Compound; Symmetry; Theory; Result; measured
C₁₆H₁₆N₆O₁₂; P-1; r2SCAN+rVV10; "average net Bader charge per C atom 0.34 e; average net Bader charge per H atom 0.27 e; average net Bader charge per O atom -0.75 e; average net Bader charge per N atom -0.13 e"; -
Tl3CeAc2Te6; C2/m; r2SCAN+rVV10; "Ce-site μ_spin magnitude (incl. SOC) 1.04 μ_B; total spin magnetic moment with spin-orbit coupling 0.99 μB per formula unit"; -
Co₂Eu₃H₁₂; P-3m1; r²SCAN; "closest Co–H contact distance 1.54 Å; closest Eu–H contact distance 2.43 Å"; -
ZrLi₂S₃; C2/m; r²SCAN; "density-of-states mass of conduction electrons 0.71 m0; Nc at room temperature 1.5e+19 cm^-3; ΔE to next CB 0.52 eV; hole mass 0.94 m0; valence band DOS mass 2.8 m0; effective density of states in the valence band at room temperature 1.2e+20 cm^-3"; -
Sc₆C₂O₂N; C2/m; r²SCAN; "ε″ (interband, 3 eV) 6.6; ε″ (interband, 5 eV) 6.9"; -
Th3P4-type U3As4; I-43d; r²SCAN; net spin moment 0.86 μB per atom; saturation moment per atom 0.784 μB (Th3P4 type)
Ga₂Y; Imma; r²SCAN; average volume per atom 20.1 Å^3/atom; Ga2Y (P6/mmm): volume 21.10 Å³/atom (diffraction)
CaGdO₄B; Pnma; r²SCAN; CBM effective mass 0.66 m0; -